Formula, Symmetry, Case, Theory, Volume [Å³ per atom], experiment
tin disulfide (SnS₂), "Pnnm, #58", -, SCAN, 26, -
tin monoxide (SnO), "P2₁3, #198", -, GGA-PBEsol, 18, SnO (P4/nmm): volume = 17.46 Å³/atom (diffraction)
Zn₃MgO₄, "Pm, #6", -, PBEsol+U, 11, -
Ag₃Ru₃Mo₂, "Amm2, #38", -, MACE-MPA-0 (machine-learned potential), 16, -
CaPbF₄, "I4₁/amd, #141", -, r²SCAN, 15, -
L12 GaPt₃, "Pm3̄m, #221", -, LAK, 16, GaPt3 (P4/mbm): volume = 14.76 Å³/atom (diffraction)
potassium hydrosulfide (KHS), "R3m, #160", -, GGA-PBEsol, 22, -
Al₂W₂SO₇, "Imm2, #44", -, AM05, 11, -
In₇N₃As₃Sb, "Imm2, #44", -, PET-OMAD-S (machine-learned potential), 23, -
TiCu₄Te₄, "I4̄2m, #121", -, PET-OMAD-S (machine-learned potential), 23, -
β-vanadium pentoxide, "P2₁/m, #11", -, HSE06+D3(BJ), 11, V2O5 (Pmmn): volume = 12.65 Å³/atom (diffraction)
Ru2CuAl, Pmmm, -, GGA-PBEsol, 13, -
L10 FeCo, P4/mmm, -, GGA-PBEsol, 11, FeCo (Pm-3m): volume = 11.66 Å³/atom (diffraction)
ScYO₄, "Cm, #8", at 6 GPa, mBEEF, 12, -
gallium niobate (GaNbO₄), "C2/m, #12", -, LDA, 12, GaNbO4 (C2): volume = 12.59 Å³/atom (diffraction)
TaLa₂NaS₃O₃, "Pc, #7", -, MACE-MPA-0+D3(BJ) (machine-learned potential), 19, -
Sc₆Se₃Te₂O, "C2/m, #12", -, HSE, 20, -
zinc tantalate (ZnTa₂O₆), "C2/m, #12", -, MS-B86bl, 13, ZnTa2O6 (Pbcn): volume = 11.32 Å³/atom (diffraction)
Ca4PdPtAu2P4, Imm2, -, GGA-PBEsol, 20, -
Na2ScO6Cl, R-3, -, LDA, 10, -
dicobalt carbide (Co₂C), "Pnnm, #58", -2.25% biaxial strain in the (001) plane, WC, 9, unstrained Co2C (Pnnm): volume = 9.38 Å³/atom (diffraction)
Ti₄AsInN₂, "P6̄m2, #187", -, PET-OMat-S (machine-learned potential), 14, -
NaAlSbH, R3m, -, GGA-PBEsol, 23, -
AlGa₂P₃, "P3m1, #156", -, LDA, 20, -